Computed values

crystal & symmetry & theory & volume [Å^3/atom] & measured \\
\hline
tetragonal TiMoN$_2$ & P4/mmm, tetragonal & PBEsol & 9.6 & - \\
stishovite (silicon dioxide) & - & PBE & 8.1 & volume 7.77 Å³/atom (300 K, diffraction) \\
CuAu-type In$_{0.5}$Ga$_{0.5}$As & - & LDA & 24.7 & - \\
Sc2SeTe2 & R-3m & PBE+D3(BJ) & 25.9 & - \\